Simulation summary

At the PBE0@PBE level, rhombohedral ordered Ga1.5Al0.5O3 [R3] ((0001) biaxial strain, ε = +1%) shows a calculated minimum vertical band gap of 5.286 eV. In experiments on Ga1.5Al0.5O3 (alloy, monoclinic beta, C2/m), the band gap is 5.15 eV (film, XPS energy loss onset).
According to HSEsol, hexagonal MoVP2I2 [P-6m2] (remark: doubtful) has a magnetic moment of 0.52 Bohr magnetons per atom.
According to SevenNet-0 (machine-learned potential), rhombohedral ordered Ge0.25Sn0.75S1.75Te0.25 [R3m] has a lowest q = 0 optical phonon frequency ν_opt (minus sign if imaginary) of 43.96 cm^-1.
According to PBE, monoclinic Al3PAsSb [Cm] has a V/N of 24.6 Å³/atom.
According to PET-OMat-S (machine-learned potential), monoclinic ordered W0.5Mo0.5GeSi [Cm] ((001) biaxial strain, ε = -1%) has a V/N of 14.3 Å³/atom.
At the PET-OMat-S (machine-learned potential) level, Co3NiSn4 [R3] shows a bulk modulus of 116 GPa.
At the r2SCAN level, orthorhombic ordered Ta0.5Nb0.5MoAl6 [Pmmm] ((001) biaxial strain, ε = +3%) (remark: doubtful) shows an E_strained − E_unstrained of 25.90 meV per atom.
According to MS2, Mg5CdO6 [C2/m] (remark: doubtful) has a hole effective mass (harmonic mean over directions) of 2.886 m_0.
At the PBE level, cubic ordered Cd0.75Zn0.25S [P-43m] shows a V/N of 24.4 Å³/atom.
At the PBE+D3(BJ) level, hexagonal NbSSe [P-6m2] shows a V/N of 19.9 Å³/atom.
At the SevenNet-l3i5 (machine-learned potential) level, rhombohedral Zr3Si3N8 [R3] (remark: without LO-TO splitting) shows a maximum zone-center phonon frequency (no LO-TO splitting) of 847 cm^-1.
According to GLLB-SC, PbCdGeSe4 [I-4] has an electron effective mass m* of 0.79 m_0.